First-principles data

Sc3AlN4 (Cmmm) by GW (G0W0 from PBE) → calculated lowest direct bandgap 1.000 eV
Ge9Si (I-4m2), +1.2% isotropic strain within the (001) plane by HSE06 → calculated lowest direct bandgap 0.766 eV
Li6O2ClBr (P4/mmm), ε = +3.6% along [001], all other strain components zero by PBE (remark: without LO-TO splitting) → maximum zone-center phonon frequency (no LO-TO splitting) 526 cm^-1
bcc molybdenum by PBEsol → DOS within ~0.2 eV of EF 0.625 states/eV per atom, mean carrier speed at the Fermi energy 7.903 10⁵ m/s, Hill-averaged shear modulus GH 124.8 GPa, polycrystalline Young's modulus (Hill) 326.0 GPa, elastic constant C11 492.2 GPa, elastic constant C12 173.8 GPa [lab value: shear modulus 125 GPa (polycrystal, 293 K), Young's modulus 324 GPa (wire), C11 460 GPa (single crystal, 293 K, ultrasonic), C12 176 GPa (bcc)]
Fe2Co2PtNi3 (P4mm), -3% uniaxial strain along [001], other dimensions held by PBE → magnetization M 1.39 μ_B/atom
TaSiC2 (P3m1) by PET-OMat-S (machine-learned potential) → V/N 12.4 Å³ per atom
Ba2SrSi6 (P-3m1), +1.5% isotropic strain within the (10-10) plane by PBEsol → DOS within ~0.2 eV of EF 0.298 states/eV per atom, E_strained − E_unstrained 2.988 meV/atom, average in-plane normal stress (+ tensile, − compressive) 1.378 GPa
ilmenite-type zinc metastannate by PBEsol → energy per atom referenced to the C2/m structure -18.04 meV/atom
Li5AgCl6 (C2/m), +2% isotropic strain within the (010) plane by LDA → V/N 16.6 Å³ per atom
Ti2SiGe (P-6m2), +2% isotropic strain within the (11-20) plane by rSCAN → mean carrier speed at the Fermi energy 3.724 10⁵ m/s, E_strained − E_unstrained 7.848 meV/atom, average in-plane normal stress (+ tensile, − compressive) 3.110 GPa
BN (F-43m), -1% biaxial strain in the (001) plane by GFN1-xTB (tight binding) (remark: without LO-TO splitting) → maximum zone-center phonon frequency (no LO-TO splitting) 1026 cm^-1 [lab value: unstrained BN (F-43m): highest zone-centre phonon 1054 cm⁻¹]
NbMoCN (P3m1), under biaxial strain of +2.4% in the (0001) plane, other dimensions fixed by AM05 → DOS within ~0.2 eV of EF 0.358 states/eV per atom, E_strained − E_unstrained 26.47 meV/atom, average in-plane normal stress (+ tensile, − compressive) 16.26 GPa
Sb2PAsS6 (Cm) by PBE (remark: doubtful: it includes the strain energy of another functional's geometry) → formation energy from the elements -0.15 eV per atom
ZnBi (Pbca), +1.5% isotropic strain within the (001) plane by PBEsol → DOS within ~0.4 eV of EF 0.160 states/eV per atom, E_strained − E_unstrained 2.584 meV/atom, average in-plane normal stress (+ tensile, − compressive) 1.103 GPa
InGaAlP3 (Imm2), -2% biaxial strain in the (001) plane by PBE → calculated lowest direct bandgap 1.442 eV
GaAlSb2 (P3m1) by PET-MAD-S 1.6 (machine-learned potential) → elastic constant C44 24.38 GPa, VRH Poisson's ratio 0.256, empirical Vickers hardness estimate 4.442 GPa, longitudinal wave speed cL in a polycrystal 4.308 km/s, transverse elastic wave velocity in the polycrystal 2.467 km/s, θD from elastic constants 264.9 K [lab value: Al0.5Ga0.5Sb (alloy, F-43m): Knoop hardness 335 kgf/mm² (polycrystal)]
FeSe (iron selenide) (Cmme), ε = +3% along [010], all other strain components zero by LDA → magnetization M 0.00 μ_B/atom
Ni2SeS (P-6m2) by PBEsol → formation energy from the elements -0.32 eV per atom
Ta2O5 (tantalum pentoxide) (Pmmn), -0.5% isotropic strain within the (100) plane by r²SCAN+D3(BJ) → calculated band-gap energy 2.77 eV [lab value: unstrained Ta2O5 (phase not stated): band gap 3.9 eV]
YSc3GaN5 (Cm) by PBE (remark: doubtful: it includes the strain energy of another functional's geometry) → formation energy from the elements -1.43 eV per atom
4H-silicon by LDA → V/N 19.7 Å³ per atom [lab value: Si (Fd-3m): volume 20.02 Å³/atom (diffraction)]
GaAlNAs (R3m) by PBEsol → DOS within ~0.2 eV of EF 0.145 states/eV per atom
HAlO2 (Pmn21) by PBE0@PBE → calculated band-gap energy 8.20 eV
TaWAl6 (P4/mmm) by PET-MAD-S 1.6 (machine-learned potential) → formation energy from the elements -0.29 eV per atom